Calculated properties

r²SCAN predicts that PdRu7Ge4 (space group #164) has a mean density of states in a window of roughly ±0.4 eV centred on E_F of 0.621 states/eV per atom, a spin polarisation of the electronic states near the Fermi level of -12.29 % and a highest spin moment of any atom of 1.319 μB.

HSE06 gives RuNi6Cu (space group #123) an E_f of 0.0 eV/atom.

PET-OMat-S (machine-learned potential) gives RuPt2Ni2Co5 (space group #99) an E_f of 0.1 eV/atom.

LDA predicts that In2Ga2Al3Sb7 (space group #160) (remark: doubtful: it includes the strain energy of another functional's geometry) has an E_f of -0.1 eV/atom.

BEEF-vdW gives Nb3WCN2 (space group #44) a mean density of states in a window of roughly ±0.2 eV centred on E_F of 0.369 states/eV per atom.

MGGAC predicts that Sr4Hf3O10 (space group I4/mmm) has a hole effective mass (harmonic mean over directions) of 1.395 m_0.

PBEsol gives CoCu3Al4 (space group P4/mmm) a total magnetic moment per atom of 0.0 μ_B/atom.

HISS predicts that C12H8AgN5O3 (space group #5) (at a pressure of 2 GPa) has a calculated E_g^dir of 3.596 eV.

PET-OMat-S (machine-learned potential) predicts that ScRhCoSi2 (space group #5) (uniaxially strained by +1% along [100], zero transverse strain) has a strain energy per atom of 1.284 meV atom⁻¹ and a stress along the uniaxial loading direction (positive for tension) of 2.739 GPa.

MACE-MPA-0 (machine-learned potential) predicts that Ti5WIr4 (space group #123) has a volume per atom of 15 Å3/atom.

HSE06 predicts that CdGa4Sb4Se (space group R3m) (-1.6% biaxial strain in the (0001) plane) has a calculated E_g^dir of 0.824 eV, a strain energy per atom of 6.128 meV atom⁻¹ and a mean in-plane normal stress in the tension-positive convention of -2.023 GPa.

vdW-DF-C09 gives NbNi (space group Pmma) (+1.2% uniaxial strain along [001]) a mean density of states in a window of roughly ±0.2 eV centred on E_F of 1.085 states/eV per atom and an average electron speed at the Fermi level of 2.977 10⁵ m/s.

TM predicts that Au3Ni4 (space group #12) (nonmagnetic calculation) has a mean density of states in a window of roughly ±0.4 eV centred on E_F of 1.888 states/eV per atom.

SOGGA gives Co3Ag2Cu2 (space group C2/m) (remark: doubtful: it includes the strain energy of another functional's geometry) an E_f of 0.2 eV/atom.

HSE06 predicts that Pd8Pb2Bi (space group #12) (remark: doubtful: it includes the strain energy of another functional's geometry) has an E_f of -0.4 eV/atom.

LDA gives SiSb2Te4 (space group #166) (R-3m site ordering, fraction of unlike pairs = 20%) a calculated E_gap of 0.0 eV.

MS2 gives Au4CuZnGa2 (space group #123) (remark: doubtful: it includes the strain energy of another functional's geometry) an E_f of -0.2 eV/atom.

PBEsol predicts that SrCuSeF (space group P4/nmm) has an optical absorption threshold at 10 per micron of 2.538 eV, a reflectance at 589 nm of 24.79 %, an index of refraction n for 589 nm light of 2.957, an absorption index k at 589 nm of 0.266, an index of refraction n for 193 nm light of 2.382 and an absorption index k at 193 nm of 2.191.

r²SCAN gives Sr4TaSbN2O6 (space group Amm2) a median of the energy distribution of optical transitions of 8.406 eV.

r²SCAN gives CrIr3 (space group Pm-3m) (+1.5% uniaxial strain along [111], other dimensions held) a calculated E_gap of 0.0 eV.

PBEsol gives A15 Mo3Al (space group #223) (+1% [111] uniaxial strain) a volume per atom of 15 Å3/atom.

r²SCAN predicts that CoSe2 (space group #12) has a calculated E_gap of 0.0 eV. As measured, CoSe2 (phase not stated) has a band gap of 0 eV (a metal, no gap).

SCAN0 predicts that Sc6WO12 (space group #148) (-1% [1-100] uniaxial strain) has a calculated E_g^dir of 5.883 eV.

MACE-MPA-0 (machine-learned potential) predicts that Cs2NaCoC6N6 (space group #225) (under biaxial strain of +3.6% in the (001) plane) has a strain energy per atom of 7.705 meV atom⁻¹ and a mean in-plane normal stress in the tension-positive convention of 1.531 GPa.

rev-vdW-DF2 gives ZrSe2O6 (space group #164) a calculated E_gap of 3.9 eV.

HSE06 gives KLaIn2Cl6 (space group R3) a volume per atom of 36 Å3/atom.

r2SCAN+D3(BJ) gives AlGaSe2 (space group #8) an E_f of -0.8 eV/atom.

PBEsol gives KYHfTiO6 (space group F-43m) (on the lattice of KLaHfTiO6) (remark: doubtful) a hole effective mass (harmonic mean over directions) of 1.216 m_0.

r²SCAN gives Al4N2AsSb (space group #156) (at a pressure of 5 GPa) a mean density of states in a window of roughly ±0.2 eV centred on E_F of 0.256 states/eV per atom.

r²SCAN gives MnP-type PdSi a volume per atom of 15 Å3/atom. In the lab, it shows a volume of 14.51 Å³/atom (diffraction).

SOGGA11 predicts that MnPtCoSn (space group F-43m) has a lowest q = 0 optical phonon frequency ν_opt (minus sign if imaginary) of 120.2 cm^-1.

rVV10 gives CFN (space group Pmmn) (remark: doubtful) a hole effective mass (harmonic mean over directions) of 2.487 m_0.